First-principles data

| Crystal | Space group | System | Functional | Remark | Result | measured |
|---|---|---|---|---|---|---|
| AgIr$_2$Ru$_3$ | #156 | - | r2SCAN meta-GGA | - | phonon resistivity ρ$_{ph}$ perpendicular to c at T = 300 K 12.70 μΩ·cm; phonon-induced electrical resistivity in the c direction at 300 K 31.60 μΩ·cm; EPC constant λ 0.662; electron MFP at 300 K 4.284 nm | - |
| ordered Ge$_{1.5}$Sn$_{0.5}$O$_3$ | #148 | - | MACE-MPA-0 (machine-learned potential) | without LO-TO splitting | highest Γ-point phonon frequency 669 cm^-1 | - |
| ZnAgCu$_2$ | #123 | - | r2SCAN meta-GGA | - | DOS near E$_F$ (about ±0.2 eV) 0.277 states/eV per atom | - |
| baddeleyite-type NbNO | P21/c | +1% biaxial strain in the (010) plane | AM05 | - | strain-induced change in total energy 2.698 meV atom⁻¹; mean in-plane stress σ$_∥$ (positive = tensile) 4.478 GPa | - |
| AlNi$_6$Ta | #123 | - | DFT (PBEsol) | - | bulk modulus B$_0$ 223 GPa | - |
| SrOsRuO6 | P312 | - | MACE-MPA-0 (machine-learned potential) | - | softest optical mode frequency at q = 0 (negative if unstable) 95.55 cm^-1 | - |
| GaB2P3 | P3m1 | +0.8% biaxial strain in the (0001) plane | DFT-LDA | - | strain-induced change in total energy 1.437 meV atom⁻¹; mean in-plane stress σ$_∥$ (positive = tensile) 2.124 GPa | - |
| NiRhMo$_2$ | #47 | - | DFT (PBEsol) | - | softest optical mode frequency at q = 0 (negative if unstable) 128.2 cm^-1; EPC constant λ 0.472; electron MFP at 300 K 6.330 nm | - |
| AlLuLa$_2$O$_6$ | #148 | - | SevenNet-l3i5 (machine-learned potential) | - | enthalpy of formation -3.39 eV per atom | - |
| PdZr | #129 | with the lattice vectors of TaPd | r2SCAN+SOC | doubtful | Fermi velocity averaged over the Fermi surface 3.638 10⁵ m/s | - |
| Y$_2$SSe$_2$ | #71 | - | M06-SX | - | computed bandgap energy 2.19 eV | - |
| MgCaSe$_2$ | #63 | - | revTPSS | - | volume 25.6 Å3/atom | - |
| NbSiAs | #129 | (110) biaxial strain, ε = -3% | DFT-LDA | - | volume 14.9 Å3/atom | unstrained NbSiAs (P4/nmm): volume = 16.04 Å³/atom (diffraction) |
| Ag$_2$CaGeS$_4$ | #23 | ε_[100] = +1.5%, uniaxial | evGW0@r2SCAN | - | computed bandgap energy 1.43 eV | - |
| Rb2P3N3 | Fmmm | - | r2SCAN meta-GGA | - | volume 25.4 Å3/atom | - |
| RuSn$_4$P$_4$ | #1 | - | HSE06 hybrid DFT | - | enthalpy of formation -0.22 eV per atom | - |